Formula  Space group  Case  Functional  Remark  Result  experiment
rock-salt calcium monoselenide  -  Pb_Ca, 1/16 substitution  DFT-r2SCAN  -  substitution energy 3.44 eV  -
Sc2InAl2N5  Cm  neutral Al vacancy (6-fold site), 30-atom cell  DFT-PBE  -  mean outward shift of the defect site's first shell of neighbours 0.222 Å; largest shift of a host atom 0.574 Å  -
copper  -  Zn_Cu, 1/27 substitution  DFT-PBEsol  -  density of states within about 0.4 eV of the Fermi level 0.311 states/eV per atom  -
zinc-blende aluminium phosphide  -  -  PET-MAD-S 1.6 (machine-learned potential)  -  Poisson's ratio (Hill average) 0.251; longitudinal speed of sound in a polycrystal 7.817 km/s; transverse speed of sound in a polycrystal 4.507 km/s; elastic Debye temperature 544.1 K  Debye temperature 687 K (300 K)
SnGeO4  I4_1/a, #88  (001) slab, t_film = 8.0 Å  DFT-r2SCAN  -  ionization potential 8.20 eV  -
Zn5S3Se2  I-4m2, #119  Ga_Zn (next to 4 S), 1/25 substitution  r2SCAN+D3(BJ)-ATM  doubtful: the moment doesn't fit the electron count, so bands are partly filled on this k-mesh  net spin moment of the cell 0.750 μB; largest spin moment on one atom 0.175 μB  -
TaHfO4  R-3m, #166  (11-20) slab, t_film = 7.1 Å  PW91  doubtful: it includes the strain energy of another functional's geometry  surface energy 0.99 J/m2  -
Rb2PtI6  Fm-3m  -  DFT-PBE  -  volume 43.3 Å³/atom  volume 39.20 Å³/atom (diffraction)
Hf2SSe3  Pm, #6  nanosheet, thickness of 2 layers  MACE-MPA-0+D3(BJ) (machine-learned potential)  -  cleavage energy 0.47 J/m2  -
InScYN3  I4mm, #107  -  DFT-PBE  doubtful  electron effective mass 0.30 m_e  -
ZnCuO2  P3m1, #156  -  DFT-r2SCAN  -  density of states within about 0.4 eV of the Fermi level 0.753 states/eV per atom  -
metallic rhodium  -  film with its surfaces parallel to the (110) planes, around 13 Å in thickness  DFT-PBEsol  -  work function 4.79 eV  -
MoSSe  P63mc  -  PBE+D3(BJ)  -  hole mass (harmonic mean over directions) 0.792 m_e  -
BeLiAs  -  film with its surfaces parallel to the (100) planes, about 9 Å thick, orientation given in the ordered crystal's axes, with indium in place of the outermost lithium  DFT-PBEsol  -  work function 4.21 eV  -
Si3Ge2Sn  P3m1, #156  (11-20) slab, 6.0-Å-thick slab passivated with hydrogen  HSE06@PBE  -  electron affinity 3.00 eV  -
wurtzite SiGe  -  (10-10) slab, 10.2-Å-thick slab passivated with hydrogen  DFT-r2SCAN  -  electron affinity 3.47 eV  -
In3PAsSb  Cm  (010) surface, 6.5 Å film  DFT-PBEsol  -  electron affinity 4.57 eV  -
Sn6Ge3Si5  P1, #1  neutral v_Si (next to 1 Ge and 3 Si), 28-atom simulation cell, with respect to the elemental phases  DFT (LDA)  doubtful: it includes the strain energy of another functional's geometry  formation energy 2.28 eV  -
SnGe2Si5  P3m1, #156  Sb_Ge (next to 1 Ge and 3 Si), 1/8 substitution  DFT-PBEsol  -  substitution energy 0.75 eV  -
C  -  F substituting for C in a sheet, 1 in 32  DFT-PBE  -  electron affinity 3.82 eV  -
perovskite gadolinium scandium oxide  -  -  MACE-MPA-0+D3(BJ) (machine-learned potential)  -  volume 12.5 Å³/atom  volume 12.47 Å³/atom (diffraction)
AgBaAs  P6_3/mmc, #194  -  DFT-HSE06  -  calculated band gap 0.65 eV  -
PtCuAl4  I422  (100) surface, 12.3 Å film  DFT-PBE  -  mean distance to the nearest neighbour 2.531 Å; distance between the film's outermost nuclei 10.76 Å; shortest distance between two atoms 2.478 Å  -
SnSSe  P6_3mc, #186  nanosheet, 1-layer-thick film  DFT (LDA)  -  calculated smallest direct gap 1.328 eV  -
AlCo2Si2  P-3m1, #164  (0001) slab, t_film = 4.6 Å  DFT-PBEsol  -  work function 5.13 eV  -
Zn3Cd2S4Se  R3m, #160  (11-20) slab, t_film = 7.9 Å  DFT (LDA)  -  calculated smallest direct gap 1.812 eV  -
B1 scandium monophosphide  -  (001) slab, t_film = 5.3 Å  DFT-PBEsol  -  surface energy 0.89 J/m2  -
GeSi7  R3m, #160  neutral v_Si (site 6 of 7), supercell of 32 atoms, under germanium-rich conditions  LAK  doubtful: it includes the strain energy of another functional's geometry  formation energy 4.06 eV  -
Mo2N  R-3m  (10-11) surface, 9.8 Å film  PET-OMat-S (machine-learned potential)  -  surface energy 2.09 J/m2  -
InAlY2N4  R3m, #160  -  DFT-PBEsol  -  calculated widest gap near the Fermi level 0.934 eV; calculated gap between filled and empty levels 0.934 eV  -
AgCo  P-6m2, #187  (11-20) slab, t_film = 5.3 Å  DFT-PBEsol  -  mean distance to the nearest neighbour 2.401 Å; distance between the film's outermost nuclei 4.256 Å; shortest distance between two atoms 2.189 Å  -
Mg4ZnO5  C2/m  F substituting for O (next to 4 Mg and 2 Zn), 10% F  DFT-PBEsol  -  lattice constant a 10.09 Å; lattice constant b 3.012 Å; lattice constant c 7.472 Å; mean distance from the doped site to its 6 nearest neighbours 2.251 Å; change in volume per atom 4.128 %  -